First-principles data

Task: estimate the HSE06 result for monoclinic Ga₂B₃N₅ (Cm).
Answer: calculated band gap 4.24 eV

Q: What does PBEsol+SOC give for hexagonal SnZnTi (P6₃/mmc) (cell parameters taken from TiZnAl)?
A: The calculated band gap is 0.00 eV.

Q: What does SCAN+rVV10 give for BiGaSO6 (P312)?
A: The calculated band gap is 2.73 eV.

Task: estimate the rev-vdW-DF2 result for trigonal Ga₂TeSe (P3m1) (P3m1 atomic arrangement with 33% mixed pairs) (remark: doubtful: the gap is so narrow that the bands may be crossed or inverted).
Answer: calculated band gap 0.10 eV
Measurements on GaTe0.5Se0.5 (alloy, monoclinic, C2/m) find a band gap of 1.8 eV (nanostructure, photoluminescence).

Task: estimate the r2SCAN result for CdHg3S4 (R3m) (+2.4% uniaxial strain along [11-20], other dimensions held) (remark: doubtful: the gap is so narrow that the bands may be crossed or inverted).
Answer: calculated band gap 0.04 eV

Q: What does r2SCAN give for monoclinic GaB₄AsSb₄ (Cm) (biaxially strained by -3.6% in the (001) plane, cell otherwise fixed)?
A: The calculated band gap is 0.00 eV.

Task: estimate the HSE06+D3 result for PS3F (Pc) (+2.4% biaxial strain in the (100) plane).
Answer: calculated band gap 3.39 eV

Q: What does rVV10 give for orthorhombic C₁₀H₆As₄O₄ (Fmmm) (under biaxial strain of -2.4% in the (001) plane)?
A: The calculated band gap is 0.00 eV.

Q: What does HSE06 give for LaNiO3 (R-3c) (+1.5% biaxial strain in the (0001) plane)?
A: The calculated band gap is 0.00 eV.
Experimentally, unstrained LaNiO3 (R-3c) has a band gap of 0 eV (a metal, no gap).

Q: What does r2SCAN give for rosiaite-type nickel antimonate (P-31m) (P = 4.5 GPa)?
A: The calculated band gap is 1.97 eV.
In the lab, NiSb2O6 (tetragonal trirutile, P42/mnm) shows a band gap of 3.2 eV (powder, nanostructure, UV-vis absorption).

Q: What does PBEsol+DMFT give for tetragonal Pb₃NiBa (I4mm)?
A: The calculated band gap is 0.00 eV.

Q: What does r2SCAN give for monoclinic MoAsO₅ (C2/c) (P = 4 GPa)?
A: The calculated band gap is 0.00 eV.